Simulation summary

Formula; Symmetry; Case; Method; Result; experiment
ScPdSn; P6̄2c; element: Sn; r2SCAN, harmonic; "lowest Γ-point optical phonon frequency (r2SCAN, negative if imaginary) 56 cm⁻¹; highest Γ-point phonon frequency without LO-TO splitting (r2SCAN) 247 cm⁻¹; softest cell-doubling zone-boundary phonon in r2SCAN (imaginary frequencies given as negative) 36 cm⁻¹; most negative vibrational frequency with the r2SCAN meta-GGA (0 if all frequencies are real) 0 cm⁻¹; highest lattice vibrational frequency from the r2SCAN meta-GGA 247 cm⁻¹; phonon DOS centroid (r2SCAN) 142 cm⁻¹"; -
AgI₂Cl; Cmc2₁; -; r2SCAN+rVV10; E_form -0.26 eV per atom; -
Sr₂Rh₅B₄; Fmmm; -; r2SCAN; cell volume per atom 14.3 Å³ per atom; volume 14.64 Å³/atom (diffraction)
InBr; Cmcm; -; r2SCAN+rVV10; computed Kane energy parameter of the lowest vertical band-to-band transition 2.91 eV; -
Zn4PTe2I; I-4; -; r2SCAN; ε∞ (r2SCAN) 7.29; -
Au₂InPb₃; P4̄m2; -; anisotropic Eliashberg theory in r2SCAN; Tc within anisotropic Migdal-Eliashberg theory at the r2SCAN level 2.4 K; -
BiRhO₃; Cmcm; temperature: 300; Boltzmann equation in PET-MAD (on a structure that the potential relaxed and DFT didn't); phonon MFP at 50% of cumulative κL at 300 K from the Boltzmann transport equation with an MLIP 33.1 nm; -
KLiZnS₂; P3m1; -; r2SCAN; "hole effective mass in the heaviest direction 6.73 mₑ; VB1–VB2 splitting at the VBM 0.00 eV; minimum same-k energy spacing from the lowest conduction band to the next near the conduction band minimum 2.27 eV; minimum splitting between the top two valence bands near the VBM 0.00 eV; absolute CBM offset between spin channels 0.00 eV; depth of the highest opposite-spin valence state below the valence band maximum 0.00 eV"; -